ScYO3 (#161), -1.5% uniaxial strain along [0001]
functional: PBEsol
conduction-band effective mass: 0.96 m₀

PbSrZr2O6 (#38), on the lattice of BaSrZr2O6
functional: HSE06@PBE
theoretical E_g: 4.92 eV

w-BN
functional: LDA
theoretical minimum direct band gap: 8.171 eV
measured: BN (hexagonal (layered), P63/mmc): smallest direct gap 6.42 eV (film, 300 K, photocurrent excitation spectroscopy)

Ba2Ti2Co2As4O (#139), -1.2% biaxial strain in the (001) plane
functional: PBE
electronic DOS in a window of about ±0.4 eV centered on the Fermi energy: 0.643 states/eV per atom
spin polarization around the Fermi energy: 8.05 %
largest atomic spin magnetic moment: 0.458 μB
strain energy per atom: 2.893 meV per atom
mean in-plane stress σ_∥ (positive = tensile): -1.998 GPa

HfGeZrTiO8 (#82), +2.4% biaxial strain in the (001) plane
functional: GLLB-SC
theoretical minimum direct band gap: 5.430 eV

ordered MnNi2In0.5Ga0.5 (#166), -2.4% uniaxial strain along [1-100]
functional: PBEsol
average volume per atom: 12.4 Å³ per atom

WMo (R-3m)
functional: SCAN
formation energy: 0.41 eV/atom

LiBiO3 (#167)
functional: MACE-MPA-0+D3(BJ) (machine-learned potential)
formation energy: -1.43 eV/atom

YNbO4 (#115)
functional: r²SCAN
remark: doubtful: it includes the strain energy of another functional's geometry
formation energy: -3.27 eV/atom

TaSbO5 (#65)
functional: r²SCAN
remark: doubtful
m_h* (harmonic average over directions): 1.397 m₀

VNiSi (#216)
functional: AM05
remark: doubtful: it includes the strain energy of another functional's geometry
formation energy: -0.33 eV/atom

ScPb2NbO6 (#25), -3% biaxial strain in the (010) plane
functional: PBEsol
remark: doubtful
conduction-band effective mass: 0.78 m₀

Pb3Zr2TiO9 (#6)
functional: r²SCAN
remark: doubtful
conduction-band effective mass: 0.60 m₀

LaScGe (#139)
functional: PBE
average volume per atom: 26.3 Å³ per atom

GeSi2 (#164), -2% biaxial strain in the (0001) plane
functional: r²SCAN
conduction-band effective mass: 0.28 m₀

CuZr (Pm-3m), +3% biaxial strain in the (111) plane
functional: SevenNet-0 (machine-learned potential)
average volume per atom: 18.0 Å³ per atom